Calculated properties

According to G₀W₀@r2SCAN, orthorhombic LaGaO3 has a G0W0-corrected r2SCAN minimum direct band gap of 5.92 eV and an offset of the smallest direct gap above the band gap in G0W0 starting from r2SCAN of 0.12 eV. Experimentally, LaGaO3 (Pnma) has a band gap of 4.4 eV.
At the HSE06 level, spinel CdGa2O4 (Fd-3m, no. 227) shows a ΔEf of -1.72 eV per atom. Experiment gives CdGa2O4 (Fd-3m) a formation enthalpy of -324.1 kcal/mol (298 K).
According to r2SCAN, a neutral O vacancy (VO) in ZnBeO2 (Pna21, no. 33) has a net magnetic moment of the vacancy supercell relative to the pristine supercell of 0.00 μ_B.
At the r2SCAN level, Ni5Si (P4/mmm) shows a ρ of 8.50 g/cm³, a signed distance to the hull of all other phases (positive above) of 30 meV atom⁻¹, a cohesive energy of the solid of 4.92 eV per atom and a D(EF) of 1.01 per eV per atom.
According to HSE06, Mg2Sn3O8 (P63mc, no. 186) has a theoretical energy gap of 3.96 eV.
According to r2SCAN, Ni3Pd4 (111) (C2/m, no. 12) has a vacuum work function of 4.65 eV.
At the r2SCAN level, ordered Ta0.5Nb0.5C (10-14) (R-3m, no. 166) (remark: on (10−14), with the saddle 0.03 eV below the gas) shows a r2SCAN E_act for surface dissociation of H2O (gas-phase initial state) of 0.00 eV.
At the r2SCAN+rVV10 level, Rb6HgS4 (P63mc, no. 186) shows a mean atomic volume of 33.2 Å³/atom.
At the r2SCAN level, ordered Ba0.25Ca0.75TiO3 (P4/mmm, no. 123) shows a theoretical energy gap of 2.23 eV.
At the HSE06 level, Sr2YTaO6 (I4/m) shows a theoretical smallest direct band-gap energy Eg,dir of 5.51 eV. In experiments on Sr2YTaO6 (P21/c), the optical gap is 4.7 eV (at room temperature, from the onset of optical absorption).
According to r2SCAN+rVV10, interstitial B in wurtzite CdTe (P63mc) (remark: with the framework broken) has a B–host binding energy for a single guest atom of -3.92 eV.
According to r2SCAN+rVV10, ordered Cd0.75Zn0.25Se (310) (P-43m, no. 215) (remark: perhaps lowered by a distortion) has a surface energy per unit area of 0.62 J m⁻².